Simulation summary

r2SCAN+D3(BJ)-ATM+SOC gives a neutral W-site vacancy (V(W)) in C40 tungsten disilicide (27-atom simulation cell, W-rich chemical potentials) a formation energy of 2.2 eV.

DFT-PBEsol gives the ε-SnAg3 (100) surface in Pmmn, orthorhombic (t_film = 9.6 Å) (remark: doubtful) a work function of 4.5 eV.

PW91 gives P at a substitutional site (P(C)) in a sheet of carbon (C) (1 out of 32) an ionization potential of 4.4 eV.

hybrid DFT (HSE06) gives the (11-20) surface of cesium oxide (Cs2O) in R-3m, rhombohedral (t_film = 4.3 Å) a calculated smallest direct gap of 1.482 eV. Experimentally, bulk Cs2O (R-3m) has a smallest direct gap of 2.2 eV (powder, 4.2 K, optical absorption).

DFT (r2SCAN) gives O at the N position (O(N)) (next to 3 Sc and 3 Y) in Sc4Y3N7 in C2/m, monoclinic (7.14% O-doped) a lattice constant a of 14.46 Å, a lattice constant b of 3.296 Å, a lattice constant c of 8.107 Å, a mean distance from the doped site to its 6 nearest neighbours of 2.380 Å and a change in volume per atom of -0.525 %.

DFT-PBEsol gives fluorite hafnium oxide a static dielectric constant of 34. Experimentally, HfO2 (Fm-3m) has a static permittivity of 22 (single crystal, 298 K, stabilized with 15% yttria).

PBE+D3(BJ) gives an isolated sheet of alpha-gold monoselenide (thickness of 2 layers) a calculated band gap of 0.0 eV. As measured, bulk AuSe (α, C2/m) has a band gap of 0.6 eV (bulk).

DFT-PBE gives AlInY2O6 in R3, rhombohedral a volume of 13 Å³/atom.

DFT (r2SCAN) gives NiPtTi2Si2 in Pmn2_1, orthorhombic a volume of 14 Å³/atom.

DFT-PBEsol gives AlGaInAs3 in P3m1, trigonal a calculated gap between filled and empty levels of 0.106 eV.

DFT (LDA) gives indium bismuthide (InBi) in P4/nmm, tetragonal a mean Fermi velocity of 6.331 10⁵ m/s.

SevenNet-l3i5+D3(BJ) (machine-learned potential) predicts that a neutral Cu interstitial in In3GaSe4 in P3m1 (32-atom cell, from the pure elements) has a formation energy of 0.8 eV.

MACE-MPA-0 (machine-learned potential) gives Zn5S2Se2Te in R3m a volume of 23 Å³/atom.

WC predicts that a (111) thin film of ZnPt3 (approx. thickness 9 Å, Ga instead of the outermost Zn) has a density of states within about 0.2 eV of the Fermi level of 0.853 states/eV per atom.

DFT (LDA) predicts that Pb substituting for Sc in Sc2O3 in R-3c (6.25% Pb) has a calculated widest gap near the Fermi level of 2.110 eV and a calculated gap between filled and empty levels of 0.173 eV. In experiments on undoped Sc2O3 (cubic, Ia-3), the band gap is 6.0 eV.

DFT-PBEsol predicts that a neutral O interstitial in ZnSe in I-4m2 (under +1.2% of biaxial strain in the (001) plane, 32-atom cell) has a largest shift of a host atom of 0.768 Å.

hybrid DFT (HSE06) gives GeSb2STe3 in R3m (remark: doubtful: the step to a band edge, which was taken from another method's bands, may not hold here) a calculated band gap of 0.5 eV.

DFT-PBEsol predicts that Ni6Co3Ru2Fe in Cm, monoclinic has a calculated band gap of 0.0 eV.

DFT (LDA) gives Ta substituting for W (next to 5 S and 1 Se) in W3S5Se in Cm (1 in 9) (remark: doubtful: it includes the strain energy of another functional's geometry) a substitution energy of -0.8 eV.

DFT-PBE gives the (11-20) surface of CsLuS2 in R-3m (6.0 Å film) an electron affinity of 2.0 eV.

DFT (r2SCAN) gives N at the O position (N(O)) (next to 1 Ge and 2 Sn) in SnGeO4 in P2/c, monoclinic (1 out of 16) a net spin moment of the cell of 1 μB.

DFT (LDA) gives a (001) thin film of nickel(II) sulfide (NiS) (approx. thickness 14 Å, Te instead of the outermost S) a calculated band gap of 0.0 eV.

r2SCAN+D3(BJ) predicts that ZnAg3 in P63/mmc (remark: doubtful) has a density of states within about 0.4 eV of the Fermi level of 0.337 states/eV per atom.

DFT (r2SCAN) gives NiSi in Pmmn a density of states within about 0.2 eV of the Fermi level of 0.253 states/eV per atom and a mean Fermi velocity of 6.039 10⁵ m/s.